Calculated properties

Q: What does optB88-vdW give for CuPd2AuSn2 in P-3m1 (at 7.5 GPa)?
A: The calculated band gap is 0.00 eV.

Task: estimate the DFT (PBE) result for HgMnS2 in P3m1 (on the lattice of HgZnS2).
Answer: calculated band gap 0.00 eV

In the lab, Si3N4 (amorphous) at ambient pressure shows a band gap of 5.0 eV (approximate value).
Task: estimate the HSE06@PBE result for beta-Si₃N₄ (under 4 GPa).
Answer: calculated band gap 5.78 eV

Task: estimate the HSE06 hybrid DFT result for trigonal GaBaGeH in P3m1.
Answer: calculated band gap 0.81 eV

Q: What does HSE06@PBE give for CuPt-ordered Al₀.₅Ga₀.₅As in R3m?
A: The calculated band gap is 1.36 eV.

Q: What does DFT (PBEsol) give for hexagonal Al₂Sn₂AgPd in P-6m2?
A: The calculated band gap is 0.00 eV.

Q: What does PW91 give for Nb4CP3 in P3m1?
A: The calculated band gap is 0.00 eV.

Task: estimate the HSE06 hybrid DFT result for LiAgH2O2 in Pma2 (at 6 GPa).
Answer: calculated band gap 2.58 eV

Q: What does HSE06@PBE give for spinel CdIn2O4 in Fd-3m?
A: The calculated band gap is 2.45 eV.

Task: estimate the PBE+D3(BJ) result for a sheet of BiInS3 (on the lattice of BiInSe3).
Answer: calculated band gap 1.19 eV

Experiment gives CdTe (P63mc) a band gap of 1.47 eV (film, UV-Vis absorption).
Task: estimate the HSE06@PBE result for wurtzite CdTe ((0001) plane strained biaxially by +2%).
Answer: calculated band gap 1.17 eV

In experiments on ZnSe (F-43m), the band gap is 2.6 eV (0 K).
Task: estimate the GW (G₀W₀@LDA) result for tetragonal ZnSe in P4/nmm.
Answer: calculated band gap 2.36 eV

Task: estimate the DFT (PBE) result for monoclinic ordered Ta₀.₂₅Nb₀.₇₅P in C2 ((001) plane strained biaxially by +3%).
Answer: calculated band gap 0.00 eV

When GeS0.25Se0.75 (alloy, Pnma) is measured, the band gap is 1.27 eV (nanostructure, diffuse reflectance).
Task: estimate the HSE06 hybrid DFT result for monoclinic ordered GeS₀.₂₅Se₀.₇₅ in Pm (under 4 GPa).
Answer: calculated band gap 0.83 eV

Q: What does DFT (PBEsol) give for orthorhombic Mo₂Ti in Fmmm (-1% [010] uniaxial strain)?
A: The calculated band gap is 0.00 eV.

Task: estimate the r2SCAN meta-GGA result for tetragonal PtTaGe in P4/nmm (under 2 GPa).
Answer: calculated band gap 0.00 eV

Q: What does HSE06@PBE give for monoclinic ordered W₀.₅Mo₀.₅Te₂ in Cm (+1.6% [010] uniaxial strain)?
A: The calculated band gap is 1.17 eV.

Q: What does DFT (PBEsol) give for PdNiSi2 in P21/m (+1.5% biaxial strain in the (001) plane, other dimensions held)?
A: The calculated band gap is 0.00 eV.

Task: estimate the GFN1-xTB (tight binding) result for tetragonal ordered Ge₀.₂Si₀.₈C in I-4 (-1% [110] uniaxial strain).
Answer: calculated band gap 2.04 eV

Task: estimate the DFT-LDA result for rhombohedral ordered NaCl₀.₅I₀.₅ in R-3m.
Answer: calculated band gap 2.96 eV

Q: What does GFN1-xTB (tight binding) give for SnSi5C6 in C2 (at 15 GPa)?
A: The calculated band gap is 1.92 eV.

Task: estimate the HSE06@PBE result for trigonal ordered Cd₀.₅Hg₀.₅BeS₂ in P3m1 (+0.75% [0001] uniaxial strain).
Answer: calculated band gap 1.81 eV

Task: estimate the DFT (PBEsol) result for tetragonal Ti₂PbBaO₆ in P4/mmm.
Answer: calculated band gap 1.91 eV

Task: estimate the HSE06@PBE result for Zn2SSe in P3m1 (+0.5% biaxial strain in the (0001) plane).
Answer: calculated band gap 2.39 eV